Computed values

Crystal & Space group & experiment & Theory & Volume [Å³ per atom] \\
\hline
Ta8Si4BiSb3 & I422 & - & DFT-r2SCAN & 21 \\
Ba$_2$La$_3$As$_3$S$_2$ & I4/mmm & - & r²SCAN+rVV10 & 31 \\
Sr3Ru4O16 & P-4 & - & DFT-r2SCAN & 15 \\
Y$_2$ScTiGe$_2$ & P4$_2$/mmc & - & DFT-r2SCAN & 22 \\
KSc$_{32}$As$_{28}$Te$_8$ & P$\bar{6}$m2 & - & r²SCAN+rVV10 & 23 \\
Ir1 Ni1 Pd6 & Fm-3m & - & DFT-r2SCAN & 14 \\
V$_3$O & P4$_2$/mnm & - & DFT-r2SCAN & 12 \\
Heusler ScCu2In & Fm-3m & volume = 16.09 Å³/atom (diffraction) & DFT-r2SCAN & 16 \\
Pb$_5$Ta$_4$O$_{15}$ & P$\bar{3}$m1 & - & DFT-HSE06 & 14 \\
Th$_7$Co$_4$Ge$_2$Si$_7$ & Pm & - & DFT-r2SCAN & 21 \\
CuPt-ordered InGaAs$_2$ & R3m & - & DFT-r2SCAN & 26 \\
CsNd3Te4 & P63/mmc & - & r²SCAN+rVV10 & 36 \\
ScAl$_3$C$_3$ & P6$_3$/mmc & volume = 11.68 Å³/atom (diffraction) & r²SCAN+rVV10 & 12 \\
clinopyroxene CaMnSi$_2$O$_6$ & - & volume = 11.65 Å³/atom (diffraction) & r²SCAN+U & 12 \\
PbCu$_2$SiS$_4$ & Ama2 & - & DFT-HSE06 & 20 \\
Zn$_2$OH(OH) & Pmn2$_1$ & - & r²SCANh & 11 \\
Sr7EuAg8(AsO4)8 & Cm & - & DFT-r2SCAN & 15 \\
Ag$_{17}$PdF$_9$ & P3m1 & - & DFT-r2SCAN & 15 \\
AlTeF$_7$ & C2/m & - & r²SCAN+rVV10 & 15 \\
Fr$_2$Au & P$\bar{3}$m1 & - & r²SCAN+rVV10 & 64 \\
Ca$_6$C$_9$H$_9$Br$_{10}$Cl$_2$ & P$\bar{3}$ & - & DFT-r2SCAN & 21 \\
Hf$_3$CN & R3m & - & DFT-r2SCAN & 14 \\
Ni$_4$GaAl$_3$ & Im$\bar{3}$m & - & DFT-r2SCAN & 12 \\
HgIr$_2$S$_4$ & Fd$\bar{3}$m & - & r²SCAN+rVV10 & 19 \\